tetragonal CdSiN2 in I-42d, #122 by r2SCAN+D4 → lowest zone-centre optic mode frequency (negative when imaginary) 127.9 cm-1, orientationally averaged electronic relative permittivity εr,∞ 5.325, directionally averaged long-wavelength refractive index 2.308, Δn (ne − no) -0.062
tetragonal Ba2Mg2As2O in I4/mmm, #139 by HSE06 → calculated minimum vertical band gap 1.022 eV, hole effective mass (harmonic mean over directions) 0.468 m_0, G_VRH 32.64 GPa, Hill Young's modulus EH 78.40 GPa, C11 98.08 GPa, C12 44.67 GPa
orthorhombic S in Cmme, #67, under 2 GPa pressure by LDA → lowest zone-centre optic mode frequency (negative when imaginary) 96.58 cm-1
tetragonal ScInN2 in P4/nmm, #129, biaxial ε∥ = -1.5%, (001) plane by r2SCAN → a 3.197 Å, cell length c 9.300 Å, calculated density 6.561 g/cm^3, mean nearest-neighbour distance 2.242 Å, minimum first-shell distance around N 2.222 Å, maximum distance from N to its first-shell neighbors 2.384 Å
triclinic Al4Te3SeAt4 in P1, #1, under 0.5 GPa pressure by HSE06+D3 → lowest zone-centre optic mode frequency (negative when imaginary) 22.24 cm-1
monoclinic BaNb2O6 in C2/m, #12 by HSE06 → minimum first-shell distance around O 1.797 Å, maximum distance from O to its first-shell neighbors 2.190 Å
rhombohedral SnBi2Te4 in R-3m, #166 by r2SCAN+rVV10 → a 4.414 Å, cell length c 42.48 Å, calculated density 7.278 g/cm^3, mean nearest-neighbour distance 3.099 Å [observed: a = 4.404, c = 41.623 Å (powder X-ray diffraction at room temperature), density = 7.49 g/cm³ (trigonal, calculated from lattice parameters)]
KTlS3 in Cmc21, +3.38% shear strain between [001] and [010] by r2SCAN (remark: without LO-TO splitting) → highest-frequency Γ mode without LO–TO splitting 460 cm-1